Simulation summary

Ge₉Si₂C₅ (Pm, monoclinic), at 4 GPa / optB88-vdW / density of states N(E) averaged over approximately E_F ± 0.4 eV: 0.248 states/eV per atom
CoMgO₂ (P3m1, trigonal) / PET-OMat-S (machine-learned potential) (remark: not the ground state) / G_VRH: 35.73 GPa / isotropic Young's modulus in the Voigt–Reuss–Hill (VRH) scheme: 97.52 GPa / elastic constant C11: 177.9 GPa / elastic constant C12: 106.3 GPa / elastic constant C13: 93.41 GPa / elastic constant C33: 147.0 GPa
SnCdO₂ (Pm, monoclinic) / GGA-PBE / theoretical lowest direct band-gap energy E_dir: 0.660 eV
ε-FeSi (P2₁3, cubic), -4.5% uniaxial strain along [111], other dimensions held / GGA-PBEsol / mean nearest-neighbour (NN) spacing: 2.232 angstrom / min. Fe–1NN distance: 2.187 angstrom / maximum first-shell bond length around iron: 2.711 angstrom
L10 CuAu, -0.5% biaxial strain in the (001) plane / EAM (force field) / lowest zone-centre optic mode frequency (negative when imaginary): 146.9 cm⁻¹
K₃Cl₂Br (I4/mmm, tetragonal), +3% uniaxial strain along [110], other dimensions held / GGA-PBEsol / lowest zone-centre optic mode frequency (negative when imaginary): 40.05 cm⁻¹
Co4Ni3Cu (Pmmm), -3% uniaxial strain along [010] / DFT-LDA / maximum first-shell bond length around cobalt: 2.444 angstrom / average lateral strain: 1.128 %
ordered W₀.₅Mo₀.₅Te₂, nanosheet, +2% biaxial strain in its plane / optB86b-vdW / electron affinity χ: 4.08 eV
SnMo₂TiS₈ (C2/m, monoclinic), +1.6% biaxial strain in the (001) plane / r²SCAN / V/N: 21.1 Å³/atom
cubic BaTiO3 (Pm-3m) / DFT-LDA (remark: doubtful) / hole conductivity effective mass (directional harmonic mean): 1.127 m_0
TiSi (Cmmm, orthorhombic), +1.6% uniaxial strain along [001], other dimensions held / DFT-LDA / density of states N(E) averaged over approximately E_F ± 0.2 eV: 0.548 states/eV per atom / strain energy per atom: 2.972 meV atom⁻¹ / σ (uniaxial, tension positive): 4.233 GPa
ordered Zr₀.₂₅Hf₀.₇₅Si (Pm, monoclinic) / GGA-PBE / V/N: 17.4 Å³/atom
SnCa₂O₄ (Pbam, orthorhombic), +2.4% shear strain between [100] and [010] / GGA-PBEsol / strain energy per atom: 1.664 meV atom⁻¹ / shear stress σ_s: 1.705 GPa
Al6P3As2Sb (P3m1) / GGA-PBEsol / theoretical band gap: 0.26 eV
Ca5ZnO6 (P-6m2), -1.5% biaxial strain in the (0001) plane / PET-OMat-S (machine-learned potential) / V/N: 15.7 Å³/atom
NiAs-type MgTe (P63/mmc), -2% biaxial strain in the (10-10) plane / GW (G0W0@PBE) / theoretical lowest direct band-gap energy E_dir: 2.958 eV [expt.: unstrained MgTe (F-43m): band gap 3.5 eV (quoted in the Experimental column of Table 1)]